Crystal; Symmetry; Case; Functional; Remark; Result; measured
tetragonal Ga2AlAs3; I-4m2; -; DFT (PBEsol); -; elastic Debye temperature 346.0 K; -
sperrylite (PtAs2); -; -; DFT (PBEsol); -; formation energy -0.55 eV/atom; formation enthalpy -175.7 kJ/mol, or -0.6071 eV/atom (powder, 298 K, torsion effusion decomposition pressures)
tetragonal BaCaHf2O6; P4/mmm; on the lattice of BaSrHf2O6; DFT (r2SCAN); doubtful; hole mass (harmonic mean over directions) 1.321 m_e; -
MoSTe; P3m1; +2% biaxial strain in the (0001) plane; rVV10; -; strain normal to the (0001) plane -0.954 %; -
orthorhombic Ho3CoGa3; Pnma; -; DFT (PBE); -; formation energy -0.51 eV/atom; -
orthorhombic ZnCoTe2; Pmmm; -; MACE-MPA-0 (machine-learned potential); -; formation energy 0.07 eV/atom; -
tetragonal ordered HgSe0.5Te0.5; P4/mmm; -; DFT (PBEsol); -; "density 10.05 g/cm³; mean distance to the nearest neighbour 2.920 Å; lattice constant a 4.146 Å; lattice constant c 5.840 Å; mean distance from the Hg site to its 6 nearest neighbours 2.928 Å"; -
Os2AgZn4Ga; R-3m; -; PET-MAD-S 1.6 (machine-learned potential); -; formation energy 0.28 eV/atom; -
trigonal Ta3MoS7Se; P3m1; -; SevenNet-0 (machine-learned potential); doubtful: it includes the strain energy of another functional's geometry; formation energy -0.99 eV/atom; -
ZrTiSi2; Pmmn; -; PET-OMAD-S (machine-learned potential); without LO-TO splitting; highest zone-center phonon frequency 398 cm-1; -
trigonal Sn4Ge2Se3Te3; P3m1; -; PET-OMat-S (machine-learned potential); -; bulk modulus 30 GPa; -
CdZn3S4; Pm; -; SevenNet-0 (machine-learned potential); -; volume 21.6 Å³/atom; -
orthorhombic NbMoN2; Pmm2; -; MACE-MPA-0 (machine-learned potential); without LO-TO splitting; highest zone-center phonon frequency 554 cm-1; -
trigonal TiSiC2; P3m1; -; DFT (r2SCAN); without LO-TO splitting; highest zone-center phonon frequency 842 cm-1; -
hexagonal BiGaO3; P63/mmc; -; DFT (PBEsol); -; "lowest optical phonon at the zone centre (negative if imaginary) 51.26 cm⁻¹; mean electronic relative permittivity 5.986; long-wavelength refractive index (mean over directions) 2.447"; -
hexagonal WReS2Te2; P-6m2; -; DFT-LDA; -; density of states within about 0.2 eV of the Fermi level 0.372 states/eV per atom; -
B2 ScRu; -; -; DFT (PBE); -; "density of states within about 0.2 eV of the Fermi level 0.954 states/eV per atom; mean Fermi velocity 5.012 10⁵ m/s"; -
Sn3Si3C4Ge2; P3m1; -3% uniaxial strain along [1-100]; rev-vdW-DF2; -; "lattice constant a 3.290 Å; lattice constant c 20.67 Å; density 5.325 g/cm³; mean distance to the nearest neighbour 2.110 Å; shortest distance from C to its first shell of neighbours 1.881 Å; longest distance from C to its first shell of neighbours 2.174 Å"; -
tetragonal Mn6AlGaC2; P4/mmm; -; DFT (PBE); -; volume 11.0 Å³/atom; -
tetragonal CdSnO2; P4mm; on the lattice of MgSnO2; DFT-LDA; doubtful; hole mass (harmonic mean over directions) 1.069 m_e; -
tetragonal Li2BaTa2O7; I4/mmm; -1.5% uniaxial strain along [110]; PBE0@PBE; -; theoretical band gap 4.68 eV; -
Li4MoCrO8; Amm2; -1.6% uniaxial strain along [010]; DFT (PBEsol); doubtful; mean electron effective mass 5.05 m_e; -
CuPt-ordered Al0.5Ga0.5As; R3m; -; MACE-MPA-0 (machine-learned potential); -; "shear modulus (Hill average) 34.31 GPa; Young's modulus (Hill average) 89.23 GPa; Poisson's ratio (Hill average) 0.300; Vickers hardness (empirical estimate) 5.181 GPa; longitudinal speed of sound in a polycrystal 5.257 km/s; transverse speed of sound in a polycrystal 2.808 km/s"; -
monoclinic MnAl4O7; C2/c; -; PBE+U; -; largest spin moment on one atom 4.640 μB; -